{"formula": "NaSrInF₆", "sg": "P312, #149", "case": "at 5 GPa", "xc": "GLLB-SC", "calculated minimum direct band gap [eV]": 10.25}
{"formula": "ordered BaS₀.₅Se₀.₅", "sg": "R3̄m, #166", "xc": "DFT-r2SCAN", "calculated minimum direct band gap [eV]": 2.609}
{"formula": "BaAs₂Sb", "sg": "C2/m, #12", "xc": "ωB97X", "calculated minimum direct band gap [eV]": 4.843}
{"formula": "Pb₂ScNbO₆ (lead scandium niobate)", "sg": "Fm3̄m, #225", "case": "on the lattice of Pb2AlNbO6", "xc": "HISS", "calculated minimum direct band gap [eV]": 4.156, "measured": "unstrained Pb2ScNbO6 (alloy, Pm-3m): band gap 3.2 eV (optical absorption edge)"}